Calculated properties

B3LYP predicts that a (11-20) slab of In₃P₂As (P3m1, No. 156) (t_film = 8.5 Å) has a computed smallest direct gap of 2.069 eV.

HSE06@PBE gives a sheet of AlB3N2P2 (Cm) (1 layer) a computed smallest direct gap of 3.276 eV.

PBE+D3 gives AlCl₃ (C2/m, No. 12) a computed smallest direct gap of 5.177 eV.

GGA-PBEsol predicts that GeSi₄ (C2/m, No. 12) has a computed smallest direct gap of 0.820 eV.

r²SCAN gives GeSiO₄ (P2₁/c, No. 14) a computed smallest direct gap of 3.988 eV.

GGA-PBEsol gives KInTe₂ (I4/mcm, No. 140) a computed smallest direct gap of 1.161 eV.

HSE06@PBE predicts that a (001) slab of GeSnO₄ (P2₁/c, No. 14) (t_film = 10.3 Å) has a computed smallest direct gap of 2.684 eV.

GGA-PBE gives a (10-10) slab of GaN (t_film = 5.6 Å) a computed smallest direct gap of 1.943 eV. As measured, bulk GaN (P63mc) has a band gap of 3.39 eV (bulk).

HSE06@PBE gives a freestanding sheet of Ge₂SSe (Pmc2₁, No. 26) (layer number N = 1) a computed smallest direct gap of 2.032 eV. In the lab, bulk Ge2SSe (alloy, Pnma) shows a smallest direct gap of 1.38 eV (polarised absorption and photoreflectance).

vdW-DF predicts that a freestanding sheet of WMoS₂Se₂ (Pm, No. 6) (N = 2 layers) has a computed smallest direct gap of 1.046 eV. When WMoS2Se2 (alloy, P63/mmc) is measured, the optical gap is 1.74 eV (nanostructure, UV-Vis absorbance).

rev-vdW-DF2 gives a freestanding sheet of WMoSeTe₃ (P2₁/m, No. 11) (N = 2 layers) a computed smallest direct gap of 1.074 eV.

HSE gives a (110) slab of alpha-CuInSe₂ (t_film = 6.1 Å) a computed smallest direct gap of 1.958 eV. Experimentally, bulk CuInSe2 (chalcopyrite, I-42d) has a band gap of 1.02 eV (300 K).

LDA gives a freestanding sheet of HfPtSSe₃ (Cm, No. 8) (N = 4 layers) a computed smallest direct gap of 0.831 eV.

GLLB-SC predicts that the (110) surface of ZrSnS4 (Imma) (7.7 Å film) has a computed smallest direct gap of 2.049 eV.

PBE0@PBE gives Sb₄SSeTe₄ (Cm, No. 8) a computed smallest direct gap of 0.910 eV.

HSE predicts that a (010) slab of GeSi₂N₄ (P2₁/m, No. 11) (t_film = 7.4 Å) has a computed smallest direct gap of 2.191 eV.

HSE06@PBE gives a (110) slab of thortveitite-type In₂Si₂O₇ (t_film = 10.5 Å) a computed smallest direct gap of 4.033 eV.

GGA-PBE gives the (11-20) surface of wurtzite InN (P63mc) (7.1 Å film) a computed smallest direct gap of 0.759 eV. As measured, bulk InN (P63mc) has a band gap of 0.7 eV (approximate).

HSE gives a sheet of GaGeTe (R-3m) (1 layer) a computed smallest direct gap of 1.652 eV.

HSE06@PBE predicts that a (11-20) slab of GaAlAs₂ (P3m1, No. 156) (t_film = 4.0 Å) has a computed smallest direct gap of 2.613 eV.

GGA-PBE gives a (010) slab of SnGeSi (Cm, No. 8) (4.2 Å film with H-terminated surfaces) a computed smallest direct gap of 1.939 eV.

HSE06@PBE gives 2H-WSSe (P63mc) a computed smallest direct gap of 2.137 eV. When WSSe (alloy, P63/mmc) is measured, the optical gap is 1.77 eV (1 layer, micro-photoluminescence peak).

HSE predicts that a film, in (110) orientation, of CaTe (thickness ≈ 9 Å, Zn substituted for the outermost Ca) (remark: doubtful: the step to a band edge, which was taken from another method's bands, may not hold here) has a computed smallest direct gap of 0.971 eV.

GGA-PBEsol gives a (010) slab of Na₂Te (Pnma, No. 62) (t_film = 9.6 Å) a computed smallest direct gap of 1.645 eV.